MnP-type NiGe by MACE-MPA-0 (machine-learned potential) (remark: without LO-TO splitting) => highest Γ-point phonon frequency 251 cm⁻¹
YZnPO (R-3m) by DFT (PBEsol) (remark: without LO-TO splitting) => highest Γ-point phonon frequency 459 cm⁻¹
tetragonal ordered In0.8Ga0.2Sb (No. 82) by PET-MAD-S 1.6 (machine-learned potential) (remark: without LO-TO splitting) => highest Γ-point phonon frequency 197 cm⁻¹
trigonal Be2Hg2SSe3 (No. 156) by PET-OMAD-S (machine-learned potential) (remark: without LO-TO splitting) => highest Γ-point phonon frequency 599 cm⁻¹
rhombohedral VS2 (No. 166), (0001) plane strained biaxially by +0.8% by r2SCAN+D3(BJ) (remark: without LO-TO splitting) => highest Γ-point phonon frequency 420 cm⁻¹; vs experimental value: unstrained VS2 (P-3m1): highest zone-centre phonon = 390 cm⁻¹ (powder, 5 K, far-infrared absorption in a CsI pellet)
Cd2Zn3Se4Te (Imm2), on the lattice of Mg2Zn3Se4Te by DFT (r2SCAN) (remark: without LO-TO splitting) => highest Γ-point phonon frequency 227 cm⁻¹
Sn4STe3 (R-3m) by DFT (r2SCAN) (remark: without LO-TO splitting) => highest Γ-point phonon frequency 181 cm⁻¹
trigonal Sn3ZrSSe7 (No. 156) by r2SCAN+D3(BJ) (remark: without LO-TO splitting) => highest Γ-point phonon frequency 318 cm⁻¹
trigonal PbSn2Si (No. 156) by hybrid DFT (HSE06) (remark: without LO-TO splitting) => highest Γ-point phonon frequency 418 cm⁻¹
β-ZrSi (Cmcm), +2.4% uniaxial strain along [010], other dimensions held by PET-OMat-S (machine-learned potential) (remark: without LO-TO splitting) => highest Γ-point phonon frequency 371 cm⁻¹
tetragonal ordered In0.25Ga0.75Y (No. 123) by PET-OMat-S (machine-learned potential) (remark: without LO-TO splitting) => highest Γ-point phonon frequency 201 cm⁻¹
tetragonal Al2NiPtIr2 (No. 99) by PET-OMat-S (machine-learned potential) (remark: without LO-TO splitting) => highest Γ-point phonon frequency 387 cm⁻¹
orthorhombic PdSr3Ba2 (No. 71) by DFT (r2SCAN) (remark: without LO-TO splitting) => highest Γ-point phonon frequency 136 cm⁻¹
chalcostibite CuSbS2 (No. 62) by DFT (PBEsol) (remark: without LO-TO splitting) => highest Γ-point phonon frequency 343 cm⁻¹; vs experimental value: CuSbS2 (orthorhombic chalcostibite, Pnma): highest zone-centre phonon = 332 cm⁻¹ (film, Raman spectroscopy)
monoclinic Sn2O3 (No. 12), (001) plane strained biaxially by -2% by rVV10 (remark: without LO-TO splitting) => highest Γ-point phonon frequency 619 cm⁻¹
rhombohedral InTiLa2O6 (No. 148) by SevenNet-0+D3(BJ) (machine-learned potential) (remark: without LO-TO splitting) => highest Γ-point phonon frequency 529 cm⁻¹
rhombohedral Li2RbAsBr6 (No. 148) by DFT (r2SCAN) (remark: without LO-TO splitting) => highest Γ-point phonon frequency 286 cm⁻¹
monoclinic SnSiS2Se2 (No. 5) by PET-OMAD-S (machine-learned potential) (remark: without LO-TO splitting) => highest Γ-point phonon frequency 518 cm⁻¹
rhombohedral Be2Hg3Se5 (No. 160) by DFT (PBEsol) (remark: without LO-TO splitting) => highest Γ-point phonon frequency 545 cm⁻¹
tetragonal GaCuPd4As (No. 123) by hybrid DFT (HSE06) (remark: without LO-TO splitting) => highest Γ-point phonon frequency 223 cm⁻¹
trigonal Ga2Cu2ScY (No. 164), P = 9 GPa by DFT (PBEsol) (remark: without LO-TO splitting) => highest Γ-point phonon frequency 271 cm⁻¹
orthorhombic Zn3CdSe3Te (No. 25), uniaxially strained by -1.2% along [010] by hybrid DFT (HSE06) (remark: without LO-TO splitting) => highest Γ-point phonon frequency 224 cm⁻¹
rhombohedral SnAu2Br6 (No. 148), P = 4 GPa by rVV10 (remark: without LO-TO splitting) => highest Γ-point phonon frequency 200 cm⁻¹
rhombohedral LaCl2I (No. 166) by PET-OMAD-S+D3(BJ) (machine-learned potential) (remark: without LO-TO splitting) => highest Γ-point phonon frequency 235 cm⁻¹
trigonal Ru3As2 (No. 164), using the Ru3P2 cell parameters by DFT (PBEsol) (remark: without LO-TO splitting) => highest Γ-point phonon frequency 363 cm⁻¹
tetragonal InScLu2O (No. 123) by DFT (PBEsol) (remark: without LO-TO splitting) => highest Γ-point phonon frequency 443 cm⁻¹
rhombohedral CoRu3Nb2 (No. 166) by DFT (PBEsol) (remark: without LO-TO splitting) => highest Γ-point phonon frequency 326 cm⁻¹
KSbS (P21/m) by DFT (PBEsol) (remark: without LO-TO splitting) => highest Γ-point phonon frequency 378 cm⁻¹
Nb2GeC MAX phase (P63/mmc) by optB88-vdW (remark: without LO-TO splitting) => highest Γ-point phonon frequency 608 cm⁻¹
tetragonal GaAgZr2 (No. 123) by DFT (PBEsol) (remark: without LO-TO splitting) => highest Γ-point phonon frequency 218 cm⁻¹
cubic CoSc (No. 221) by hybrid DFT (HSE06) (remark: without LO-TO splitting) => highest Γ-point phonon frequency 230 cm⁻¹
Mg4GeSe3S2 (Cm) by DFT (PBEsol) (remark: without LO-TO splitting) => highest Γ-point phonon frequency 266 cm⁻¹